{"compound": "Sb3Te2", "space_group": "P-3m1", "method": "vdW-DF3-opt2", "volume [Å^3/atom]": 32.0}
{"compound": "MgSe3Zn2", "space_group": "Imm2", "method": "r2SCAN meta-GGA", "compression modulus [GPa]": 59}
{"compound": "Al2Sn2Sr3", "space_group": "Immm", "method": "r2SCAN+rVV10", "volume [Å^3/atom]": 31.5, "experiment": "volume = 31.21 Å³/atom (diffraction)"}
{"compound": "cubic O3Tl2", "method": "r2SCAN+rVV10", "G-modulus [GPa]": 34, "modulus of elasticity in tension [GPa]": 94}
{"compound": "Na3Si3N5", "space_group": "P-1", "system": "temperature: 300, mass of: Na, mass: 137.3", "method": "Boltzmann equation in r2SCAN, with Na's mass set to 137.3", "orientation-averaged phonon thermal conductivity at 300 K from the Boltzmann transport equation using r²SCAN and a modified mass for one element [W/m-K]": 3.83, "largest eigenvalue of κ_lat (r2SCAN, phonon BTE, T = 300 K, one element's mass altered) [W/m-K]": 4.48, "r2SCAN BTE phonon thermal conductivity κ_ph in the direction of poorest heat conduction at 300 K, with one element assigned a different mass [W/m-K]": 2.83, "r2SCAN-BTE phonon thermal conductivity anisotropy factor (highest/lowest direction) at 300 K after changing the atomic mass of one element": 1.58, "orientationally averaged lattice thermal conductivity κ_l at 300 K with monoisotopic elements and mass substitution on one species (Peierls–Boltzmann equation, r2SCAN) [W/m-K]": 3.86, "r²SCAN BTE mode-averaged phonon linewidth normalized by frequency at 300 K with mass substitution on one element [%]": 1.35}
{"compound": "GaAl2N3", "space_group": "Cmc21", "method": "DD-r2SCANH with spin-orbit coupling", "computed energy gap [eV]": 5.63, "experiment": "GaAl2N3 (alloy, P63mc): band gap = 4.87 eV (film, optical transmittance and reflectance)"}
{"compound": "beta-H7LaNi5", "method": "r2SCAN meta-GGA", "volume [Å^3/atom]": 8.2}
{"compound": "CaIrIn4", "space_group": "Pmma", "system": "(102) surface", "method": "r2SCAN meta-GGA", "surface energy σ [J/m2]": 0.96}
{"compound": "BiLa3O7", "space_group": "Cmcm", "method": "HSE06 hybrid DFT", "volume [Å^3/atom]": 15.8}
{"compound": "Al2O6Sr3(001) surface", "space_group": "P2_1", "method": "r2SCAN meta-GGA", "surface energy σ [J/m2]": 0.72}
{"compound": "Ge2Te3", "space_group": "P-31m", "method": "Boltzmann equation in r2SCAN+rVV10", "remark": "without scattering by electrons", "κ_L anisotropy (max/min) at 300 K from the r²SCAN phonon BTE": 2.51, "κ_lat along the lowest-conductivity axis (T = 300 K, r2SCAN+rVV10) [W/m-K]": 0.95}
{"compound": "LaRhZr", "space_group": "P4/nmm", "method": "r2SCAN+D4", "largest principal plasma frequency [eV]": 4.76, "resistivity–MFP product [10⁻¹⁶ Ω m²]": 11.7, "ρ_0λ along the optimal transport axis [10⁻¹⁶ Ω m²]": 10.8, "(ρλ)_max (worst axis) [10⁻¹⁶ Ω m²]": 12.1}
{"compound": "Al4Se3(011) surface", "space_group": "Pnnm", "method": "r2SCAN+rVV10", "surface energy σ [J/m2]": 0.32}
{"compound": "Ca6Al7O16", "space_group": "I-43d", "method": "r2SCAN meta-GGA", "volume [Å^3/atom]": 14.9, "experiment": "volume = 14.79 Å³/atom (diffraction)"}
{"compound": "Hg2BeTe3", "space_group": "Cmc21", "method": "r2SCAN+rVV10", "enthalpy of formation [eV/atom]": -0.25}
{"compound": "CdMg2S3", "space_group": "Cmc2_1", "method": "r2SCAN meta-GGA", "volume [Å^3/atom]": 23.5}
{"compound": "ordered Mg0.125Cd0.875Te", "space_group": "F-43m", "method": "r2SCAN+rVV10", "total magnetic moment per atom [μB per atom]": 0.00}
{"compound": "KNbO(P2O7)", "space_group": "P21/c", "method": "r2SCAN meta-GGA", "high-frequency dielectric constant": 2.72, "min ω_opt(Γ) [1/cm]": 37, "top of the phonon spectrum at Γ with the LO–TO correction applied [1/cm]": 1316}
{"compound": "Ga6Hf3Mn2(010) surface", "space_group": "Pmmn", "method": "r2SCAN meta-GGA", "surface energy σ [J/m2]": 1.61}
{"compound": "BiInTe(01-15) surface", "space_group": "P-3m1", "method": "r2SCAN meta-GGA", "surface energy σ [J/m2]": 0.32}
{"compound": "double perovskite EuO6SbSr2(001) surface", "method": "r2SCAN meta-GGA", "surface energy σ [J/m2]": 1.14}
{"compound": "C4OZr5", "space_group": "R-3m", "method": "r2SCAN meta-GGA", "phonon-limited electrical resistivity at 300 K in the lowest-resistivity direction [μΩ cm]": 43.02}
{"compound": "Ho5Tl4", "space_group": "P6_3/mcm", "method": "r2SCAN+rVV10", "volume [Å^3/atom]": 26.8}
{"compound": "NbMo4", "space_group": "R-3m", "method": "r2SCAN meta-GGA", "enthalpy of formation [eV/atom]": -0.07}